Compound; Symmetry; lab value; Method; Orientation-averaged shear modulus G [GPa]; Effective isotropic Young modulus Y [GPa]; Poisson's ratio (polycrystalline average); Stiffness matrix element C11 [GPa]; Stiffness matrix element C12 [GPa]; Stiffness matrix element C13 [GPa]
HoPO4; I41/amd; Young's modulus = 170 GPa (polycrystal, 98% dense), Poisson's ratio = 0.299 (polycrystal, 98% dense); HSEsol; 71.8; 188; 0.310; 309; 34.4; 107
zincblende ZnS; -; shear modulus = 31.5 GPa (cubic), Young's modulus = 75 GPa (zincblende), Poisson's ratio = 0.29 (sphalerite, CVD material), C11 = 104 GPa (cubic, single crystal), C12 = 65 GPa (cubic, single crystal); LAK; 34.6; 90.2; 0.302; 105; 61.4; 61.4
cubic SrTiO3; Pm-3m; shear modulus = 115 GPa, Young's modulus = 285 GPa, Poisson's ratio = 0.23, C11 = 318.1 GPa (cubic, single crystal), C12 = 102.5 GPa (single crystal, 293 K, ultrasonic); rev-vdW-DF2; 116; 286; 0.234; 337; 101; 101
InP; -; shear modulus = 34 GPa, Young's modulus = 89 GPa, Poisson's ratio = 0.369 (zincblende, single crystal, 300 K, stress and transverse strain within {111} plane, from measured elastic constants, ultrasonic wave velocities), C11 = 102.2 GPa (zinc blende, 300 K), C12 = 56.1 GPa; r2SCAN+D3; 34.4; 88.9; 0.291; 100; 56.0; 56.0
Re2C; P6_3/mmc; -; PBEsol; 283; 697; 0.230; 772; 241; 218
cubic perovskite BaZrO3; -; shear modulus = 97.2 GPa (polycrystal, 96% dense, 298 K), Young's modulus = 243 GPa, Poisson's ratio = 0.31; rev-vdW-DF2; 97.3; 242; 0.244; 312; 80.2; 80.2
chalcopyrite CdSnAs2; -; Young's modulus = 75 GPa; B3LYP; 24.2; 62.2; 0.284; 71.6; 36.4; 36.4
AgAuTe4; P2/c; -; BEEF-vdW; 15.3; 38.4; 0.256; 48.2; 19.4; 18.6
GdB6; Pm-3m; Young's modulus = 209 GPa (polycrystal, 96.7% dense), C11 = 467 GPa (single crystal, 200 K, ultrasonic), C12 = 51 GPa (single crystal, 200 K, ultrasonic); vdW-DF2; 99.3; 247; 0.244; 436; 23.5; 23.5
cubic Laves phase LaAl2; -; C11 = 144 GPa; RPBE; 44.7; 109; 0.215; 132; 29.0; 29.0
BaMgF4; Cmc21; shear modulus = 33.18 GPa (orthorhombic, 293 K, Hill average of single-crystal constants, ultrasonic pulse), Poisson's ratio = 0.269 (orthorhombic, 293 K, Hill average of measured single-crystal constants, ultrasonic pulse); vdW-DF2; 30.0; 76.7; 0.279; 124; 34.3; 62.4
CaB3O3(OH)5·4H2O; P2_1/c; -; BLYP; 14.3; 35.1; 0.227; 51.0; 10.5; 12.1
L12 Cu3Au; Pm-3m; "C11 = 190.7 GPa (single crystal), C12 = 138.3 GPa (fcc, single crystal, ordered); Cu3Au (fcc, Fm-3m): Young's modulus = 114.74 GPa (polycrystal)"; revPBE+D3; 65.5; 175; 0.336; 227; 153; 153
TbB4; P4/mbm; -; BEEF-vdW; 146; 346; 0.183; 447; 79.8; 37.8
berndtite (SnS2); P-3m1; -; vdW-DF-cx; 21.9; 54.0; 0.231; 125; 32.5; 12.3
pyrite-type PtSb2; -; C11 = 260 GPa (pyrite, single crystal, 298 K, ultrasonic pulse-echo), C12 = 68 GPa (pyrite, single crystal, 298 K, ultrasonic pulse-echo); r2SCAN+D4; 72.3; 181; 0.252; 252; 56.8; 56.8
LaB6; Pm-3m; Young's modulus = 479 GPa (298 K), Poisson's ratio = 0.2, C11 = 474 GPa (single crystal, 200 K, ultrasonic), C12 = 18 GPa (single crystal, 200 K, ultrasonic); PBE; 130; 312; 0.202; 472; 26.0; 26.0
2H-MoSe2; -; C11 = 191 GPa (single crystal, micro-Brillouin light scattering), C12 = 49 GPa (single crystal, micro-Brillouin light scattering); OFR2; 29.0; 70.1; 0.208; 177; 43.3; 7.3
BaMn2P2; I4/mmm; -; PBEsol; 52.3; 132; 0.266; 157; 74.5; 68.7
bcc Cr; -; shear modulus = 115 GPa (handbook value), Young's modulus = 279.1 GPa (293 K), Poisson's ratio = 0.21 (bcc), C11 = 339.8 GPa (bcc, 298 K), C12 = 67.8 GPa (bcc, single crystal, 298 K); r2SCAN+D4; 125; 273; 0.0898; 316; 8.8; 8.8
Zn4Si2O7(OH)2·H2O; Imm2; shear modulus = 26.5 GPa (hemimorphite, single crystal, 298 K, Hashin-Shtrikman average from single-crystal moduli, Brillouin spectroscopy), Poisson's ratio = 0.345 (single crystal, Brillouin scattering); MS2; 25.1; 68.6; 0.366; 112; 86.5; 55.4
NiO; Fm-3m; shear modulus = 84 GPa (298 K, fully dense), Young's modulus = 220 GPa (298 K, fully dense), Poisson's ratio = 0.28 (single crystal, 298 K), C11 = 271 GPa (298 K, ultrasonic), C12 = 125 GPa; r²SCAN; 101; 262; 0.299; 402; 126; 126
Mo2BC; Cmcm; Young's modulus = 460 GPa (orthorhombic); revPBE+D3; 210; 523; 0.247; 573; 213; 238
hcp Tc; P6_3/mmc; shear modulus = 123 GPa (hcp, polycrystal, 298 K), Young's modulus = 318 GPa (hcp, polycrystal, 298 K), Poisson's ratio = 0.31 (hcp); vdW-DF3-opt2; 144; 375; 0.300; 509; 237; 188
hexagonal ReB2; -; shear modulus = 273 GPa (hexagonal ReB2 type, 295 K, resonant ultrasound spectroscopy), Young's modulus = 661 GPa (hexagonal ReB2 type, 295 K, resonant ultrasound spectroscopy), Poisson's ratio = 0.21 (hexagonal ReB2 type, 295 K, resonant ultrasound spectroscopy), C11 = 674 GPa (hexagonal ReB2 type, 295 K, resonant ultrasound spectroscopy), C12 = 192 GPa (hexagonal ReB2 type, 295 K, resonant ultrasound spectroscopy), C13 = 185 GPa (295 K, resonant ultrasound spectroscopy); vdW-DF-cx; 277; 656; 0.185; 647; 166; 129
skutterudite CoAs3; Im-3; -; PBE+U; 83.3; 200; 0.200; 238; 47.9; 47.9
A15 V3Ge; -; C11 = 297 GPa, C12 = 113.3 GPa (A15, single crystal, 77 K); rVV10; 51.2; 141; 0.372; 258; 147; 147
LiGdF4; I41/a; -; r2SCAN+rVV10; 31.1; 83.4; 0.341; 120; 60.1; 67.9
spinel CdCr2Se4; Fd-3m; -; BLYP; 25.6; 66.9; 0.305; 81.1; 45.4; 45.4
orthorhombic SmAlO3; -; shear modulus = 123 GPa (perovskite, isotropic aggregate value); r2SCAN+D3; 127; 316; 0.241; 327; 107; 117
cubic Sc2O3; Ia-3; shear modulus = 90.5 GPa (on a polycrystal), Young's modulus = 227.6 GPa (sonic resonance), Poisson's ratio = 0.288 (polycrystal, 99.8% dense, ultrasonic pulse-echo); B3LYP; 87.4; 225; 0.286; 284; 122; 122
hcp Tb; P63/mmc; shear modulus = 22.8 GPa (hcp), Young's modulus = 57.5 GPa (low reliability), Poisson's ratio = 0.261, C11 = 69.24 GPa (α, close-packed hexagonal, single crystal, 300 K), C12 = 24.65 GPa (295 K, measured values compiled by Hearmon), C13 = 21.8 GPa (hexagonal, single crystal, 298 K); BEEF-vdW; 23.8; 59.9; 0.256; 69.9; 22.4; 25.2